DFT results

Within GAM, Ga$_{2}$AlN$_{2}$P [Imm2] is found to have a mean electron effective mass of 0.17 m_e.

CsNaPo [P4/nmm] was studied in PET-MAD-S 1.6 (machine-learned potential), where its shear modulus (Hill average) equals 6.77 GPa, its Young's modulus (Hill average) equals 17.32 GPa, its elastic constant C11 equals 25.90 GPa, its elastic constant C12 equals 4.12 GPa, its elastic constant C13 equals 10.55 GPa and its elastic constant C33 equals 15.96 GPa.

Within r2SCAN, Hf$_{3}$Zr$_{3}$N$_{2}$ [R32] (at 9 GPa) is found to have a lattice constant a of 5.507 Å, a lattice constant c of 15.36 Å, a density of 10.34 g/cm³, a mean distance to the nearest neighbour of 2.209 Å, a shortest distance from Hf to its first shell of neighbours of 2.190 Å and a longest distance from Hf to its first shell of neighbours of 2.190 Å.

HgZn$_{5}$Se$_{4}$Te$_{2}$ [P31m] was studied in PBEsol, where its volume equals 25.2 Å³/atom.

Within PET-MAD-S 1.6 (machine-learned potential), VTaSiC3 [P3m1] is found to have a lowest optical phonon at the zone centre (negative if imaginary) of 125.5 cm⁻¹.

Measurements on unstrained MoO3 (orthorhombic alpha-MoO3, Pnma) find a band gap of 3.2 eV. ε-MoO$_{3}$ (-1% biaxial strain in the (001) plane) was studied in M06, where its calculated band gap equals 3.95 eV.

Within MACE-MPA-0 (machine-learned potential), SrSnSe$_{2}$ [Pmc2$_{1}$] is found to have a bulk modulus of 34 GPa.

VSe [P6$_{3}$/mmc] (+1% biaxial strain in the (0001) plane) was studied in r2SCAN (remark: not the ground state), where its spin polarisation near the Fermi level equals 30.95 %, its largest spin moment on one atom equals 2.722 μB, its energy relative to the unstrained cell equals 1.840 meV/atom and its mean in-plane stress, positive in tension equals 1.513 GPa.

Within PBEsol0, glaserite-type K$_{3}$ErV$_{2}$O$_{8}$ [P$\bar{3}$m1] is found to have a calculated band gap of 5.70 eV.

Sn$_{5}$TeSe$_{4}$ [C2/m] (at 3 GPa) was studied in PBEsol, where its volume equals 25.9 Å³/atom.

Ru$_{3}$RhAl$_{4}$ [Cmmm] was studied in r2SCAN-L, where its density of states within about 0.2 eV of the Fermi level equals 0.638 states/eV per atom.

Within sX-LDA, a sheet of Pb2SeTe is found to have a calculated smallest direct gap of 1.180 eV.

Within MACE-MPA-0 (machine-learned potential), Li$_{3}$WO$_{3}$H$_{3}$ [R3] (remark: without LO-TO splitting) is found to have a highest zone-center phonon frequency of 1492 cm-1.

Within vdW-DF2, Hg$_{2}$SnGeAs$_{3}$P [P1] (remark: doubtful: it includes the strain energy of another functional's geometry) is found to have a formation energy of 0.22 eV/atom.

Within RPA@r2SCAN, ZrOsCoGa [F-43m] is found to have a formation energy of -0.36 eV/atom.

KClF$_{6}$ [R$\bar{3}$m] (-0.8% biaxial strain in the (11-20) plane) was studied in PBEsol, where its calculated smallest direct gap equals 3.263 eV.